Simulation summary

YSc5WO12 (space group P1), +2% biaxial strain in the (001) plane, other dimensions held / r²SCAN+SOC / calculated bandgap 3.5 eV
Al5 As2 P3 (space group Imm2), at 2 GPa / hybrid DFT (HSE06) / calculated bandgap 2.1 eV
Br6 Li1 Na1 Sn2 (space group R3) / hybrid DFT (HSE06) / calculated bandgap 3.6 eV
Cr3N (space group P6322), -3% biaxial strain in the (0001) plane / HSE12s / calculated bandgap 0.0 eV
I4 Li3 Tl1 (space group Cmmm) / hybrid DFT (HSE06) / calculated bandgap 3.3 eV
Sn1 Te4 Zn2 (space group I-4) / RS-DDH / calculated bandgap 1.0 eV
Cd5 Se1 Te4 (space group R3m), -3% biaxial strain in the (0001) plane, other dimensions held / rev-vdW-DF2 / calculated bandgap 0.3 eV; vs experiment: unstrained Cd5 Se1 Te4 (alloy, F-43m): band gap 1.43 eV (photoluminescence)
Cd1 Se4 Zn3 (space group Pm) / evGW@r²SCAN / calculated bandgap 2.5 eV; vs experiment: Cd1 Se4 Zn3 (alloy, F-43m): band gap 2.46 eV (film, 15 K, photoluminescence)